Q: What does MACE-MPA-0 (machine-learned potential) give for Ru3Zn [P4/mmm]?
A: The elastic modulus C44 is 145.5 GPa, the polycrystalline Poisson's ratio ν (Hill average) is 0.301, the vL (polycrystal) is 5.846 km s⁻¹, the S-wave velocity of the polycrystalline material is 3.121 km s⁻¹ and the θD from the mean sound velocity is 431.4 K.

Q: What does PET-OMAD-S (machine-learned potential) give for Mg3Zn2Te5 [#119] (under uniaxial strain of +0.75% in the [001] direction)?
A: The mean atomic volume is 31.2 Å3/atom.

Task: estimate the DFT (PBEsol) result for La3NOS2 [#12].
Answer: mean atomic volume 22.3 Å3/atom

Task: estimate the hybrid DFT (HSE06) result for Sn2MnO4 [#135] (remark: not the ground state).
Answer: mean atomic volume 14.5 Å3/atom

Q: What does DFT (LDA) give for A15 Mo3Al [#223]?
A: The average DOS within approximately ±0.2 eV of the Fermi level is 0.411 states/eV per atom.

Q: What does DFT (PBEsol) give for Zr2VAlN2 [#44]?
A: The direction-averaged Drude plasma frequency is 3.190 eV and the (ρλ)_avg over directions is 13.97 10⁻¹⁶ Ω m².

Q: What does MACE-MPA-0 (machine-learned potential) give for Ni4MgSb [#12] (lattice parameters set to Ni4ZnSb values)?
A: The lowest optical phonon frequency at Γ (imaginary shown as negative) is -27.68 1/cm.

Q: What does HSE06+BSE give for Ba2SH2 [#164] (under 8 GPa pressure)?
A: The n at 589 nm including e–h interaction is 2.390.

Task: estimate the PET-OMat-S (machine-learned potential) result for Ir2Ga3 [#164] (remark: without LO-TO splitting).
Answer: highest-frequency Γ mode without LO–TO splitting 228 1/cm

Task: estimate the DFT (PBEsol) result for Ta3Nb5Pt2 [#38] (shear strain of +2.4% between the [010] and [100] directions).
Answer: lowest optical phonon frequency at Γ (imaginary shown as negative) 47.21 1/cm

In the lab, unstrained Fe3Sn (P63/mmc) shows a volume of 13.98 Å³/atom (diffraction).
Task: estimate the DFT (r2SCAN) result for hexagonal Fe3Sn ((0001) plane strained biaxially by +1.2%).
Answer: mean atomic volume 14.4 Å3/atom

Q: What does DFT (PBEsol) give for Y3Ru2Au [#123]?
A: The mean atomic volume is 20.0 Å3/atom.

Q: What does PET-OMat-S (machine-learned potential) give for NaLi2Lu3S6 [#12]?
A: The mean atomic volume is 20.4 Å3/atom.

Task: estimate the DFT (r2SCAN) result for YLu3Zr2P6 [#38].
Answer: lattice constant a 5.455 Å, b 5.456 Å, lattice parameter c 16.34 Å, D_calc 6.704 g/cc, mean nearest-neighbour distance 2.693 Å and distance from lutetium to the closest atom in its first coordination shell 2.699 Å

Q: What does DFT (LDA) give for W2VC2Si [#8] (remark: doubtful: it includes the strain energy of another functional's geometry)?
A: The formation energy is 0.05 eV atom⁻¹.

Task: estimate the DFT (r2SCAN) result for NaLiBe2Bi2 [#164] (remark: doubtful: the cell is unstable against strain in DFT).
Answer: Voigt–Reuss–Hill shear modulus 16.25 GPa, aggregate Young's modulus Y (VRH) 42.12 GPa, elastic modulus C11 104.7 GPa, elastic modulus C12 22.03 GPa, elastic modulus C13 11.29 GPa and elastic modulus C33 42.51 GPa

Q: What does PBE0 give for GaAl3BAs5 [#160]?
A: The calculated band gap Eg is 1.63 eV.

Task: estimate the rev-vdW-DF2 result for HfNbMo3 [#160] (lattice parameters set to TaNbMo3 values).
Answer: average DOS within approximately ±0.2 eV of the Fermi level 0.680 states/eV per atom

Task: estimate the hybrid DFT (HSE06) result for Ca2Ag [#140].
Answer: mean atomic volume 32.1 Å3/atom

Task: estimate the DFT (LDA) result for CuAl2Se3I [#8] (under 8 GPa pressure).
Answer: mean atomic volume 21.3 Å3/atom

Task: estimate the SOGGA result for GaAl2BN4 [#82].
Answer: lowest optical phonon frequency at Γ (imaginary shown as negative) 281.1 1/cm, average ε∞ 5.186, zero-frequency electronic refractive index (directional average) 2.277 and signed birefringence (nε − nω) 0.014

Task: estimate the DFT (PBEsol) result for CrCdInF6 [P312].
Answer: mean atomic volume 16.9 Å3/atom

Q: What does SevenNet-l3i5 (machine-learned potential) give for LaTlSe2 [#166] (remark: without LO-TO splitting)?
A: The highest-frequency Γ mode without LO–TO splitting is 136 1/cm.

Q: What does DFT (PBEsol) give for NbTa2VC2 [#6]?
A: The lowest optical phonon frequency at Γ (imaginary shown as negative) is 134.1 1/cm, the total EPC strength λ is 0.256 and the mean free path of electrons at 300 K is 10.23 nm.

Task: estimate the DFT (r2SCAN) result for Pt2NiAl3 [#160] ((11-20) plane strained biaxially by +0.5%) (remark: without LO-TO splitting).
Answer: highest-frequency Γ mode without LO–TO splitting 322 1/cm

Task: estimate the MACE-MPA-0 (machine-learned potential) result for Li2AuInCl6 [#146] (remark: without LO-TO splitting).
Answer: highest-frequency Γ mode without LO–TO splitting 305 1/cm

Task: estimate the MACE-MPA-0 (machine-learned potential) result for ZrSi4C2Ge3 [#44].
Answer: Voigt–Reuss–Hill shear modulus 21.71 GPa, aggregate Young's modulus Y (VRH) 59.76 GPa, polycrystalline Poisson's ratio ν (Hill average) 0.376, vL (polycrystal) 5.011 km s⁻¹, S-wave velocity of the polycrystalline material 2.233 km s⁻¹ and θD from the mean sound velocity 291.8 K

Task: estimate the DFT (PBEsol) result for WNi3In2 [#123] (lattice parameters set to WNi3Mg2 values).
Answer: average DOS within approximately ±0.2 eV of the Fermi level 0.648 states/eV per atom

Task: estimate the LC-ωPBE result for Sr2ZrPdO6 [#225].
Answer: polycrystalline Poisson's ratio ν (Hill average) 0.262, vL (polycrystal) 7.418 km s⁻¹, S-wave velocity of the polycrystalline material 4.214 km s⁻¹ and θD from the mean sound velocity 597.3 K

Task: estimate the DFT (r2SCAN) result for 9R-BaRuO3 [R-3m] (+1.8% shear strain between [1-100] and [11-20]).
Answer: lowest optical phonon frequency at Γ (imaginary shown as negative) 69.97 1/cm

Task: estimate the hybrid DFT (HSE06) result for α-titanium (shear strain of +3% between the [11-20] and [1-100] directions).
Answer: lowest optical phonon frequency at Γ (imaginary shown as negative) 59.84 1/cm

Task: estimate the MACE-MPA-0+D3(BJ) (machine-learned potential) result for GeBiTe2Se [C2].
Answer: mean atomic volume 30.8 Å3/atom